Experimentally, GaTe0.5Se0.5 (alloy, monoclinic, C2/m) has a band gap of 1.8 eV (nanostructure, photoluminescence). With r2SCAN+D3(BJ), we obtain for Ga2TeSe (#160) a calculated band gap of 0.9 eV. Calculations on InGaAl2O6 (R3) (+1.5% biaxial strain in the (0001) plane) with HSE06@PBE yield a calculated band gap of 4.7 eV. Calculations on CsTlBr3 (#221) (+3% strain applied along the [110] axis) with PBE yield a density of 4.683 g/cm³, a mean distance to the nearest neighbour of 3.171 Å, a shortest distance from Cs to its first shell of neighbours of 4.095 Å, a longest distance from Cs to its first shell of neighbours of 4.279 Å and a mean transverse strain of -1.010 %. With r2SCAN, we obtain for a two-dimensional (2D) nanosheet of GeSSe (+1.6% equibiaxial in-plane strain) (remark: doubtful) an electron affinity of 5.7 eV. Calculations on WMoN2 (#9) (-1% (001) biaxial strain) with r2SCAN yield a lattice constant a of 5.682 Å, a lattice constant b of 9.939 Å, a lattice constant c of 5.699 Å, a density of 12.70 g/cm³, a mean distance to the nearest neighbour of 2.152 Å and a shortest distance from N to its first shell of neighbours of 2.137 Å. Calculations on Ge5Si (#44) (-1% strain applied along the [100] axis) with Tersoff (force field) yield an energy relative to the unstrained cell of 1.000 meV/atom and a uniaxial stress, positive in tension of -1.441 GPa. Experimentally, LiBr (Fm-3m) has a band gap of 7.9 eV. Calculations on rock-salt LiBr (Fm-3m) with GW (G₀W₀@PBE) yield a calculated smallest direct gap of 7.324 eV. Experimentally, MnPt3 (Pm-3m) at ambient pressure has a volume of 14.83 Å³/atom (diffraction). With SevenNet-l3i5 (machine-learned potential), we obtain for L12 MnPt3 (Pm-3m) (at 1.5 GPa) a volume of 15 Å³/atom. With PBE, we obtain for PdNi3Ge2Si2 (#6) a volume of 14 Å³/atom. Calculations on Ge4S2SeTe (#6) (Pm configuration, 44% heteroatomic pairs) with HSE06 (remark: doubtful: it includes the strain energy of another functional's geometry) yield an energy relative to the Pm order with 22% unlike pairs of 62.65 meV/atom. Calculations on BaPbLaPO6 (#216) (+3% (001) biaxial strain) with HSE06@PBE yield a calculated band gap of 4.3 eV. When SiC (3C, F-43m) is measured, the smallest direct gap is 6.0 eV (298 K). Calculations on 27R-silicon carbide (#160) with PBE+D3 yield a calculated smallest direct gap of 3.245 eV. With PBEsol, we obtain for InGaP2 (P3m1) (-0.8% biaxial strain in the (0001) plane) (remark: doubtful: the pseudopotential, basis or grid may have caused an error) a lowest optical phonon at the zone centre (negative if imaginary) of 60.23 cm⁻¹. Calculations on NaSbO2 (P4mm) (+2% biaxial strain in the (110) plane, other dimensions held) with PBEsol yield a lowest optical phonon at the zone centre (negative if imaginary) of 177.7 cm⁻¹. In experiments on Rb2Se3 (Cmc21), a = 7.856, b = 10.858, c = 7.977 Å (diffraction, on the paper's own axes). With PBEsol, we obtain for Rb2Se3 (Cmc21) a density of 4.204 g/cm³, a mean distance to the nearest neighbour of 2.804 Å, a lattice constant a of 7.598 Å, a lattice constant b of 10.98 Å, a lattice constant c of 7.720 Å and a mean distance from the Rb site to its first shell of neighbours of 3.549 Å. Calculations on Li2MnO2F (#9) (+2% (001) biaxial strain) with PBE yield a calculated band gap of 0.4 eV. Calculations on 1T-iridium ditelluride (+2% (0001) biaxial strain) with PBE+D3(BJ) yield a lowest optical phonon at the zone centre (negative if imaginary) of 114.1 cm⁻¹. With MACE-MPA-0 (machine-learned potential), we obtain for Ga2CS (#160) (+1% strain applied along the [0001] axis) a volume of 16 Å³/atom. Calculations on tetragonal cesium lead triiodide with PBE0@PBE yield a calculated smallest direct gap of 2.815 eV. With PBE0@PBE, we obtain for SrPbHf2O6 (Pmm2) a calculated smallest direct gap of 5.612 eV. With GFN1-xTB (tight binding), we obtain for GeSi2 (#119) a hole mass (harmonic mean over directions) of 0.245 m_e. Calculations on TiNb2TaSi4 (#25) with PBEsol yield a volume of 15 Å³/atom. Calculations on MgMnZnN3 (#9) (-1.2% (100) biaxial strain) with PET-OMat-S (machine-learned potential) yield an energy relative to the unstrained cell of 2.337 meV/atom and a mean in-plane stress, positive in tension of -2.625 GPa. Measurements on ZnO (P63mc) find a volume of 11.80 Å³/atom (diffraction). Calculations on B4 zinc oxide with PW91 yield a volume of 12 Å³/atom. With LDA, we obtain for cuprous aluminate (#194) (constrained to the CuGaO2 lattice) a calculated band gap of 1.7 eV. With LDA, we obtain for Ga4N3P (#156) a formation energy of -0.5 eV/atom. Calculations on SnSi3Ge4 (#8) (Cm configuration, 33% heteroatomic pairs) with GFN1-xTB (tight binding) yield a volume of 24 Å³/atom. Calculations on Zr5SiN8 (F-43m) with PBEsol yield a lowest optical phonon at the zone centre (negative if imaginary) of 50.16 cm⁻¹ and a birefringence (extraordinary less ordinary index) of 0.000. With WC, we obtain for SrFe2HfO6 (R32) (remark: not the ground state; doubtful: it includes the strain energy of another functional's geometry) a formation energy of -2.4 eV/atom. Calculations on In8Sb7As (#146) with PBEsol yield a density of 6.284 g/cm³, a mean distance to the nearest neighbour of 2.779 Å, a lattice constant a of 11.12 Å, a lattice constant c of 13.67 Å and a mean distance from the Sb site to its 4 nearest neighbours of 2.852 Å. Calculations on GeSc2S2Te2 (#119) with PBE yield a volume of 25 Å³/atom. With r2SCAN, we obtain for Sc2AlP3 (#187) (under 5 GPa pressure) a volume of 18 Å³/atom.